formula & space group & system & expt. & method & volume [Å³/atom] \\
\hline
tetragonal SrCaSb & I4/mmm & - & - & BEEF-vdW & 35.4 \\
monoclinic BiAsSe & C2/m & P = 1 GPa & - & HSE06+D3(BJ) & 25.4 \\
Sr2ScAgF8 & I4/mmm & - & - & HSE06 & 14.7 \\
BeZnSe2 & Pmc21 & - & - & r2SCAN+SOC & 19.8 \\
BaIrRhC2 & I-4m2 & - & - & LAK & 16.7 \\
TiWCu & P4/nmm & +2.4% biaxial strain in the (110) plane & - & BEEF-vdW & 15.4 \\
monoclinic KRbI₂O₆ & Pm & - & - & HSE06 & 18.7 \\
LaCuO3 & R-3c & -1% biaxial strain in the (10-10) plane & unstrained LaCuO3 (R-3c): volume = 11.54 Å³/atom (diffraction) & r2SCAN & 11.3 \\